According to SCAN, Sc2CuSi2 (scandium copper silicide) (P4/mbm) has an E_form of -0.70 eV/atom.
At the rev-vdW-DF2+SOC level, TiSi2C3 (P3m1) shows a hole effective mass (harmonic mean over directions) of 0.747 mₑ.
According to HSE06+D3(BJ), Hf2Se3S (P-3m1) has a calculated band-gap energy of 1.25 eV. In experiments on Hf2Se3S (alloy, P-3m1), the band gap is 1.35 eV (300 K, optical absorption edge).
According to r²SCAN, GaAl3N2As2 (P3m1) has an E_form of -0.47 eV/atom.
According to r²SCAN, BeMgGe2As4 (I-42m) has a volume of 22.1 A^3/atom.
According to PET-MAD-S 1.6 (machine-learned potential), the Ti-Pt-Au compound Ti6PtAu (Pm-3) has a volume of 16.2 A^3/atom.
At the r²SCAN level, Cu2Al2SO3 (Pm) shows an E_form of -1.74 eV/atom.
According to optB88-vdW, the W-Ru compound W5Ru3 (Cmmm) has a volume of 15.4 A^3/atom.